According to DFT (PBE), manganous sulfide (MnS) [P6₃/mmc, hexagonal] (P = 5 GPa) has a magnetic moment of 0.00 μB/atom. At the PBE+U level, PbFeNb₂O₇ [Cmc2₁, orthorhombic] shows a magnetic moment of 0.36 μB/atom. According to DFT (r2SCAN), CuAu-I-type PtMn (remark: not the ground state) has a magnetic moment of 2.22 μB/atom. At the PBE+U level, SrCaCr4O8 [Immm] shows a magnetic moment of 0.86 μB/atom. According to hybrid DFT (HSE06), W₃VS₅Se₃ [P3m1, trigonal] (+3% (0001) biaxial strain) has a magnetic moment of 0.09 μB/atom. At the DFT (PBE) level, Fe₂Pt₃PdNi₂ [Pmm2, orthorhombic] shows a magnetic moment of 1.15 μB/atom. At the DFT (LDA) level, TiReSe4 [P-6m2] (at 1.5 GPa) shows a magnetic moment of 0.00 μB/atom. At the DFT (r2SCAN) level, MnFe₄Co₂Ni₃ [P4mm, tetragonal] (in the MnFe₄Pd₂Ni₃ lattice) shows a magnetic moment of 2.13 μB/atom. At the DFT (PBE) level, CsMnCl3 [R-3m] (+1.5% uniaxial strain along [1-100]) (remark: not the ground state) shows a magnetic moment of 1.00 μB/atom. At the DFT (PBE) level, a sheet of Ge₂MoCrSe₆ (remark: not the ground state) shows a magnetic moment of 0.60 μB/atom. At the r2SCAN+rVV10 level, cubic monostrontium ruthenate [Pm-3m, cubic] (P = 5 GPa) (remark: doubtful: the run may have ended in a false, metastable or unconverged electronic or spin state) shows a magnetic moment of 0.00 μB/atom. In experiments on SrRuO3 (orthorhombic distorted perovskite (GdFeO3 type), Pnma) at ambient pressure, the saturation moment per atom is 0.28 μB (high-field magnetization). According to DFT (LDA), L12 Pt₃Ni (remark: doubtful) has a magnetic moment of 0.19 μB/atom. According to DFT (PBE), half-Heusler MnPdSb [F-43m, cubic] (FM state) has a magnetic moment of 1.36 μB/atom. As measured, MnPdSb (C1b, F-43m) has a saturation moment per atom of 1.32 μB. According to DFT (r2SCAN), spinel copper(II) gallate [Fd-3m, cubic] has a magnetic moment of 0.14 μB/atom. At the r2SCAN+rVV10 level, Hf₃Cr₃C₄ [P3m1, trigonal] shows a magnetic moment of 0.67 μB/atom. According to DFT (PBEsol), A15 Cr₃Ge (in the Cr₃Si lattice) has a magnetic moment of 0.00 μB/atom.